Simulation summary

BEEF-vdW run on CdI2-type vanadium(II) chloride in P-3m1 finished: ΔH_f = -1.38 eV/atom; vs experimental value: formation enthalpy -107 kcal/mol (298 K)
MS2 run on α-sodium hexafluoroaluminate finished: ΔH_f = -3.13 eV/atom; vs experimental value: formation enthalpy -3307.6 kJ/mol (cryolite, 298 K)
vdW-DF2 run on Th3Si2 in P4/mbm finished: ΔH_f = -0.50 eV/atom; vs experimental value: formation enthalpy -279.6 kJ/mol (298 K)
PBEsol run on cubic BaSnO3 in Pm-3m finished: ΔH_f = -2.30 eV/atom
r2SCAN0 run on RhPb in P6/mmm finished: ΔH_f = -0.38 eV/atom; vs experimental value: formation enthalpy -33 kJ/mol (high-temperature direct synthesis calorimetry)
OFR2 run on rutile iron(II) fluoride finished: ΔH_f = -1.97 eV/atom; vs experimental value: formation enthalpy -706 kJ/mol (298 K)
revPBE+D3 run on CsCl-type HfCo finished: ΔH_f = -0.39 eV/atom; vs experimental value: formation enthalpy -95 kJ/mol, or -0.4923 eV/atom (experimental value quoted from Guo and Kleppa)
rVV10 run on Bi2I4O13 in P2_12_12_1 finished: ΔH_f = -0.73 eV/atom